## orthorhombic FeTeSe in Pmn21, No. 31
HSE06 results
theoretical energy band gap: 1.3 eV

## orthorhombic YGa3N4 in Pmm2, No. 25, at the lattice parameters of InGa3N4
DD-r2SCANH results
theoretical energy band gap: 3.2 eV

## rhombohedral CdTe in R3m, No. 160
HSE06 results
theoretical energy band gap: 1.6 eV
experiment: CdTe (F-43m): band gap = 1.45 eV (298 K)

## tetragonal MgSnN2 in I-42d, No. 122, +2% [100] uniaxial strain
DSH results
theoretical energy band gap: 2.4 eV
experiment: unstrained MgSnN2 (alloy, Fm-3m): band gap = 2.3 eV

## monoclinic SrS4 in P2/m, No. 10
HSE06 results
remark: doubtful: it relaxed to a cell whose proportions differ from the given one's by over 8%
theoretical energy band gap: 0.0 eV

## monoclinic Pb7Sn3 in C2/m, No. 12
AM05 results
theoretical energy band gap: 0.0 eV

## monoclinic NaTlFe2S4 in C2, No. 5
PBEsol results
remark: doubtful: the gap is so narrow that the bands may be crossed or inverted
theoretical energy band gap: 0.1 eV

## tetragonal Cd2GeSiAs4 in I-4, No. 82, at a pressure of 3 GPa
r2SCAN results
theoretical energy band gap: 0.9 eV